Calculated properties

Crystal; Symmetry; Case; Method; Result; experiment
VTaO4; I41md; -; PBE+U; "lattice constant a 6.699 Å; lattice constant c 6.168 Å"; -
SrGaSnH; P3m1; -; r²SCAN; lowest optical phonon at the zone centre (negative if imaginary) 102.9 cm⁻¹; -
In2GaAlO6; Cm; +1% biaxial strain in the (001) plane; GGA-PBEsol; "longest distance from In to its first shell of neighbours 2.302 Å; strain normal to the (001) plane -0.885 %"; -
WCrSi4; Cmmm; (001)-plane biaxial strain: +1.6%, cell clamped out of plane; r²SCAN; density of states within about 0.2 eV of the Fermi level 0.078 states/eV per atom; -
SbScO3; P4mm; -; rev-vdW-DF2; "density 5.104 g/cm³; mean distance to the nearest neighbour 2.041 Å; lattice constant a 3.761 Å; lattice constant c 4.940 Å; mean distance from the Sc site to its 5 nearest neighbours 2.036 Å"; -
PtPdNi2Ge4; Pm; -; GGA-PBEsol; volume 14.7 Å³/atom; -
BVO4; I-4; -0.8% uniaxial strain along [110]; r²SCAN; computed band gap 3.25 eV; -
γ-germanium nitride; -; -; r²SCAN; "lowest optical phonon at the zone centre (negative if imaginary) 155.2 cm⁻¹; mean electronic relative permittivity 6.312; long-wavelength refractive index (mean over directions) 2.512; birefringence (extraordinary less ordinary index) 0.000"; refractive index = 2.4 (Brillouin scattering combined with laser ultrasonics)
Cd4Mn2Se3Te3; Pm; -; r²SCAN; net moment 0.83 μB/atom; -
B2 YRh; Pm-3m; -0.75% uniaxial strain along [001]; LDA; "density of states within about 0.2 eV of the Fermi level 0.526 states/eV per atom; energy relative to the unstrained cell -0.070 meV/atom; uniaxial stress, positive in tension -0.204 GPa"; -
NbRu2Ag; Fm-3m; -; GGA-PBEsol; volume 15.1 Å³/atom; -
PtIn2; Fm-3m; -; GGA-PBE; energy of formation -0.47 eV/atom; -